Computed values

DFT (r2SCAN) predicts that CsKSe (R-3m) has a calculated band gap of 2.29 eV.

DFT (LDA) gives CsCdBiBr6 (P312) (remark: without LO-TO splitting) a highest zone-center phonon frequency of 167 cm-1.

HSE06+BSE gives magnesium cyanamide (P63/mmc) (-3.6% uniaxial strain along [1-100], other dimensions held) a binding energy of the lowest direct exciton of 1.177 eV and a refractive index at 589 nm with excitons of 1.936.

DFT (r2SCAN) gives polar orthorhombic zirconia (+1% biaxial strain in the (010) plane) a lattice constant a of 5.340 Å, a lattice constant b of 5.039 Å, a lattice constant c of 5.148 Å, a density of 5.908 g/cm³, a mean distance to the nearest neighbour of 2.067 Å and a shortest distance from O to its first shell of neighbours of 2.035 Å. Measurements on ZrO2 (Pca21) find a = 5.26, b = 5.068, c = 5.077 Å (diffraction, on the paper's own axes). Measurements on unstrained ZrO2 (monoclinic, P21/c) find a density of 5.65 g/cm³.

DFT-PBEsol gives ZrIrZnIn (F-43m) (remark: without LO-TO splitting) a highest zone-center phonon frequency of 193 cm-1.

hybrid DFT (HSE06) gives LiNbO3-type ZnSnO3 (R3c) (+4.5% uniaxial strain along [1-100]) a calculated smallest direct gap of 2.912 eV. In experiments on unstrained ZnSnO3 (R3c), the band gap is 3.4 eV.

DFT (LDA) gives LaBiO2S (P3m1) a calculated smallest direct gap of 2.801 eV.

DFT (r2SCAN) gives Ag2Zn2AlInSe6 (P1) a volume of 25.1 Å³/atom.

r2SCAN+SOC predicts that WS2O (P6/mmm) (remark: doubtful: the cell and its end members may not have kept one structure) has an energy of mixing from WO3 and WS3 in the P6/mmm structure of -9.580 meV/atom.

DFT (r2SCAN) predicts that SrZnWO5 (C2/c) (remark: doubtful: two programs disagree under PBEsol) has a hole mass (harmonic mean over directions) of 1.136 m_e.

rev-vdW-DF2 predicts that 1T-palladium diselenide (P-3m1) (remark: without LO-TO splitting) has a highest zone-center phonon frequency of 220 cm-1. Experimentally, PdSe2 (orthorhombic puckered pentagonal layered, Pbca) has a highest zone-centre phonon of 271.5 cm⁻¹ (300 K, Raman).

MACE-MPA-0 (machine-learned potential) predicts that In3AlNP3 (Cm) (+1.8% shear strain between [001] and [010]) (remark: without LO-TO splitting) has a highest zone-center phonon frequency of 488 cm-1.

DFT (r2SCAN) predicts that BaPtCd3 (I4mm) (on the lattice of BaPtIn3) has a mean distance to the nearest neighbour of 2.917 Å and a mean distance from the Cd site to its first shell of neighbours of 2.857 Å.

DFT (r2SCAN) gives RaBaSrSe3 (C2/m) a formation energy of -2.32 eV/atom.

r2SCAN+D3(BJ) gives GaAl4PN4 (P1) (remark: doubtful: it includes the strain energy of another functional's geometry) an energy of mixing from GaAl4P5 and GaAl4N5 in the I-4 structure of 149.2 meV/atom.

DFT-PBEsol predicts that Al3InSe4 (Pm-3m) has a formation energy of -0.40 eV/atom.

DFT (r2SCAN) gives Ti3ZnCo2 (P4/mmm) a density of states within about 0.2 eV of the Fermi level of 0.988 states/eV per atom, a shear modulus (Hill average) of 50.94 GPa, a Young's modulus (Hill average) of 138.5 GPa, an elastic constant C11 of 213.8 GPa, an elastic constant C12 of 148.5 GPa and an elastic constant C13 of 140.0 GPa.

DFT-PBEsol predicts that In3Al2As5 (R3m) has a volume of 26.0 Å³/atom.

DFT (r2SCAN) gives Ba2SeS (P4/mmm) a volume of 35.0 Å³/atom.

DFT-PBEsol predicts that Hf3NbN4 (P-6m2) has a formation energy of -1.69 eV/atom.

hybrid DFT (HSE06) predicts that beta-tungsten monoboride has a density of states within about 0.2 eV of the Fermi level of 0.322 states/eV per atom and a mean Fermi velocity of 7.680 10⁵ m/s.

DFT (r2SCAN) predicts that MgLuNO (Pmc21) (on the lattice of MgLaNO) (remark: without LO-TO splitting) has a highest zone-center phonon frequency of 501 cm-1.

DFT (r2SCAN) gives Hf2Ti2O (P4/mmm) (+2% uniaxial strain along [110], other dimensions held) a lowest optical phonon at the zone centre (negative if imaginary) of 131.2 cm⁻¹.

DFT-PBEsol predicts that TiSiC2 (P-4m2) (+1.6% uniaxial strain along [100]) has a volume of 11.7 Å³/atom.

DFT-PBEsol gives NaAgCl6 (R-3) a mean electron effective mass of 2.60 m_e.

PET-OMAD-S (machine-learned potential) gives HfSn2PtS8 (C2/m) (+1.5% biaxial strain in the (100) plane) (remark: without LO-TO splitting) a highest zone-center phonon frequency of 326 cm-1.

DFT (r2SCAN) gives CaCl4 (P-1) (on the lattice of SrCl4) a calculated band gap of 3.01 eV.

PET-MAD-S 1.6 (machine-learned potential) predicts that Sr3AsClBr2 (P4/mmm) (remark: without LO-TO splitting) has a highest zone-center phonon frequency of 169 cm-1.

DFT-PBEsol predicts that WPt (P4/nmm) has a density of states within about 0.2 eV of the Fermi level of 0.556 states/eV per atom, a mean Fermi velocity of 5.333 10⁵ m/s, a shear modulus (Hill average) of 102.1 GPa, a Young's modulus (Hill average) of 274.9 GPa, an elastic constant C11 of 566.3 GPa and an elastic constant C12 of 109.3 GPa.

evGW@r2SCAN gives bismuth sulfobromide (P21/m) (+1.6% biaxial strain in the (100) plane) a calculated band gap of 2.66 eV. In experiments on unstrained BiSBr (Pnma), the optical gap is 1.96 eV (optical absorption).

vdW-DF predicts that TaAgCu2 (I4/mmm) (on the lattice of TaRuCu2) has a density of states within about 0.2 eV of the Fermi level of 1.025 states/eV per atom and a mean Fermi velocity of 2.815 10⁵ m/s.

SevenNet-l3i5 (machine-learned potential) gives BaSr3AsBiO (I4mm) a formation energy of -1.55 eV/atom.